Calculated properties

Task: estimate the r2SCAN+rVV10 result for monoclinic PuSr2NaTe4 [P2/m].
Answer: mean Bader charge on sodium atoms 0.85 e, mean Bader charge on strontium atoms 1.47 e, mean Bader charge on plutonium atoms 1.64 e and mean Bader charge on tellurium atoms -1.36 e

Task: estimate the r2SCAN+rVV10 result for triclinic C24H20N6O2 [P-1].
Answer: m_h* at 17° from [101] 39 m_0

Task: estimate the r2SCAN result for orthorhombic AuEu2Ge3 [Fmmm].
Answer: mean atomic volume 24 Å3/atom
When it is measured, the volume is 23.89 Å³/atom (293 K, diffraction).

Q: What does r2SCAN give for LaRhGeSi2 [I4mm]?
A: The plasma frequency is 3.83 eV, the r.m.s. Fermi speed is 5.63 ×10⁵ m/s, the product of electrical resistivity ρ and carrier mean free path λ is 19.8 ×10⁻¹⁶ Ω m², the lowest Drude plasma frequency is 3.68 eV, the maximum plasma frequency is 3.91 eV and the product of resistivity and electron mean free path along the most favourable axis is 19.6 ×10⁻¹⁶ Ω m².